Q: What does DFT-r2SCAN give for ordered Hg0.25Zn0.75Se (P-43m)?
A: The K0 is 61 GPa.

Q: What does DFT (LDA) give for NiZr2Ge2 (C2/m)?
A: The K0 is 164 GPa.

Task: estimate the DFT-r2SCAN result for Zr8ZnY7N16 (P-1).
Answer: K0 213 GPa

Q: What does DFT-r2SCAN give for Be3Ta2 (Cmcm)?
A: The K0 is 185 GPa.

Task: estimate the r2SCAN+rVV10 result for GdV2O4 (Pnma).
Answer: K0 197 GPa

Q: What does r2SCAN+rVV10 give for C2H4O2N2 (P21/c)?
A: The K0 is 18 GPa.

Q: What does r2SCAN+rVV10 give for Ho5PbTe5 (C2/m)?
A: The K0 is 54 GPa.

Q: What does DFT-r2SCAN give for V6ScGe6 (P6/mmm)?
A: The K0 is 154 GPa.

Q: What does DFT-r2SCAN give for BeCo2Si (Fm-3m)?
A: The K0 is 241 GPa.

Q: What does DFT-r2SCAN give for AlCr3 (Pm-3n)?
A: The K0 is 88 GPa.

Task: estimate the r2SCAN+U result for orthorhombic perovskite lanthanum chromium oxide.
Answer: K0 185 GPa
When it is measured, the bulk modulus is 188 GPa (high-pressure neutron powder diffraction at room temperature).

Task: estimate the DFT-r2SCAN result for AlGaCo (Pmmm).
Answer: K0 135 GPa

Q: What does DFT-r2SCAN give for LiB (P63/mmc)?
A: The K0 is 72 GPa.
As measured, it has a bulk modulus of 48 GPa.

Q: What does DFT-r2SCAN give for yttria (Y2O3) (R-3c)?
A: The K0 is 148 GPa.
In experiments on Y2O3 (Ia-3), the bulk modulus is 145 GPa.

Q: What does r2SCAN+rVV10 give for huanzalaite (magnesium tungsten oxide)?
A: The K0 is 155 GPa.
As measured, MgWO4 (P2/c) has a bulk modulus of 160 GPa (wolframite, powder, high-pressure x-ray diffraction).

Q: What does DFT-r2SCAN give for CrScZnS4 (Imma)?
A: The K0 is 87 GPa.

Q: What does r2SCAN+U+rVV10 give for Li4Ni3Ti5O16 (P1)?
A: The K0 is 132 GPa.

Task: estimate the r2SCAN+rVV10 result for Sn2PtLa (Immm).
Answer: K0 98 GPa

Task: estimate the DFT-r2SCAN result for FeNiLiO4 (P-1).
Answer: K0 131 GPa

Q: What does DFT-r2SCAN give for HgNi2Pr2 (Cmmm)?
A: The K0 is 72 GPa.

Task: estimate the r2SCAN+rVV10 result for InScY (P63/mmc).
Answer: K0 64 GPa

Q: What does DFT-r2SCAN give for TmRhSb (Pnma)?
A: The K0 is 126 GPa.

Q: What does r2SCAN+rVV10 give for Zr4AlN2 (Cmcm)?
A: The K0 is 171 GPa.

Q: What does DFT-r2SCAN give for BaPd3Al2 (P6/mmm)?
A: The K0 is 98 GPa.